{"formula": "ordered Ta0.5Nb0.5Co3Al2", "sg": "#139", "case": "biaxially strained by -2.25% in the (001) plane", "xc": "MACE-MPA-0 (machine-learned potential)", "remark": "without LO-TO splitting", "highest phonon wavenumber at q = 0 (without LO–TO splitting) [cm⁻¹]": 392}
{"formula": "ordered Cd0.2Zn0.8S", "sg": "#160", "xc": "Stillinger-Weber (force field)", "remark": "without LO-TO splitting", "highest phonon wavenumber at q = 0 (without LO–TO splitting) [cm⁻¹]": 463}
{"formula": "TiAu2", "sg": "#139", "xc": "DFT (PBEsol)", "remark": "without LO-TO splitting", "highest phonon wavenumber at q = 0 (without LO–TO splitting) [cm⁻¹]": 228}
{"formula": "MnFeCoSn", "sg": "#47", "xc": "hybrid DFT (HSE06)", "remark": "doubtful: it relaxed to a cell whose proportions differ from the given one's by over 8%; without LO-TO splitting", "highest phonon wavenumber at q = 0 (without LO–TO splitting) [cm⁻¹]": 247}
{"formula": "CaMgLuWO6", "sg": "Cm", "xc": "DFT (r2SCAN)", "remark": "without LO-TO splitting", "highest phonon wavenumber at q = 0 (without LO–TO splitting) [cm⁻¹]": 789}
{"formula": "ordered Ga0.2Al0.8P", "sg": "#119", "xc": "GFN1-xTB (tight binding)", "remark": "without LO-TO splitting", "highest phonon wavenumber at q = 0 (without LO–TO splitting) [cm⁻¹]": 420}
{"formula": "Sc2N", "sg": "#186", "case": "biaxially strained by +1.2% in the (11-20) plane", "xc": "PET-MAD-S 1.6 (machine-learned potential)", "remark": "without LO-TO splitting", "highest phonon wavenumber at q = 0 (without LO–TO splitting) [cm⁻¹]": 440}
{"formula": "Fe5Co", "sg": "#65", "xc": "DFT (r2SCAN)", "remark": "without LO-TO splitting", "highest phonon wavenumber at q = 0 (without LO–TO splitting) [cm⁻¹]": 314}
{"formula": "PbTe", "sg": "P63/mmc", "xc": "rev-vdW-DF2", "remark": "without LO-TO splitting", "highest phonon wavenumber at q = 0 (without LO–TO splitting) [cm⁻¹]": 103, "experimental value": "PbTe (rock salt, Fm-3m): highest zone-centre phonon = 18 cm⁻¹ (5 K, optical spectroscopy)"}
{"formula": "IrPdO4", "sg": "#65", "case": "+2.25% biaxial (001) strain at constant perpendicular cell length", "xc": "SevenNet-0 (machine-learned potential)", "remark": "without LO-TO splitting", "highest phonon wavenumber at q = 0 (without LO–TO splitting) [cm⁻¹]": 596}
{"formula": "In2CF2", "sg": "#164", "xc": "DFT (r2SCAN)", "remark": "without LO-TO splitting", "highest phonon wavenumber at q = 0 (without LO–TO splitting) [cm⁻¹]": 472}
{"formula": "SnSiO4", "sg": "Cmmm", "case": "+1% uniaxial strain along [001]", "xc": "DFT (r2SCAN)", "remark": "without LO-TO splitting", "highest phonon wavenumber at q = 0 (without LO–TO splitting) [cm⁻¹]": 857}
{"formula": "ordered Rb0.5Li0.5Br", "sg": "#71", "case": "3 GPa", "xc": "DFT (r2SCAN)", "remark": "without LO-TO splitting", "highest phonon wavenumber at q = 0 (without LO–TO splitting) [cm⁻¹]": 425}
{"formula": "CoAlCu", "sg": "#107", "xc": "DFT (PBEsol)", "remark": "without LO-TO splitting", "highest phonon wavenumber at q = 0 (without LO–TO splitting) [cm⁻¹]": 329}
{"formula": "Sr2ScAgO4", "sg": "#123", "xc": "MACE-MPA-0+D3(BJ) (machine-learned potential)", "remark": "without LO-TO splitting", "highest phonon wavenumber at q = 0 (without LO–TO splitting) [cm⁻¹]": 645}
{"formula": "Hf2GaN", "sg": "P63/mmc", "case": "+1.5% uniaxial strain along [1-100], other dimensions held", "xc": "DFT (r2SCAN)", "remark": "without LO-TO splitting", "highest phonon wavenumber at q = 0 (without LO–TO splitting) [cm⁻¹]": 530}